formula	symmetry	case	method	remark	result	experiment
rhombohedral Au2ZnSb	R3m, No. 160	-	MACE-MPA-0 (machine-learned potential)	-	bulk modulus K 76 GPa	-
cubic Co3Si	Pm-3m, No. 221	-	HSE	-	average volume per atom 11.5 A^3/atom	-
scheelite-type PbWO4	I41/a	started as C2/c	r²SCAN	-	formation enthalpy -2.09 eV per atom	formation enthalpy = -1122 kJ/mol, or -1.938 eV/atom (298 K)
monoclinic Pd2InF8	C2/m, No. 12	+0.5% uniaxial strain along [010]	r²SCAN	-	largest In–ligand distance in the first coordination shell 2.090 Å; average Poisson strain -0.178 %	-
tetragonal Ag2ScGaSe4	I-4, No. 82	-	PET-MAD-S 1.6 (machine-learned potential)	-	polycrystalline shear modulus in the Voigt-Reuss-Hill approximation 10.34 GPa; polycrystalline Young's modulus (Hill) 29.10 GPa; C11 60.01 GPa; C12 47.87 GPa; C13 47.18 GPa; C33 61.21 GPa	-
rhombohedral SrHfO3 (strontium hafnium oxide)	R-3, No. 148	-	TPSSh	-	computed direct band gap 5.743 eV	SrHfO3 (Pnma): band gap = 6.1 eV (film, spectroscopic ellipsometry)
tetragonal Ba2GaO3Br	P4/nmm, No. 129	-	MACE-MPA-0+D3(BJ) (machine-learned potential)	-	polycrystalline shear modulus in the Voigt-Reuss-Hill approximation 27.96 GPa; polycrystalline Young's modulus (Hill) 69.18 GPa; C11 102.0 GPa; C12 61.28 GPa; C13 26.81 GPa; C33 37.11 GPa	-
cubic Zr4N	Pm-3m, No. 221	-	HSE	doubtful: it includes the strain energy of another functional's geometry	formation enthalpy -0.77 eV per atom	-
tetragonal InGeGaTe3	I4mm, No. 107	-	HSE	-	average volume per atom 27.9 A^3/atom	-
rhombohedral Sr2MgN6C6O6	R-3, No. 148	-	vdW-DF2	-	average volume per atom 11.2 A^3/atom	-
PbSiO4	Cmmm	-	PET-OMAD-S+D3(BJ) (machine-learned potential)	-	average volume per atom 10.7 A^3/atom	-
rhombohedral NaHS (sodium sulfhydrate)	R3m, No. 160	-	HSE06+BSE	-	n(589 nm) with excitonic effects 2.074	-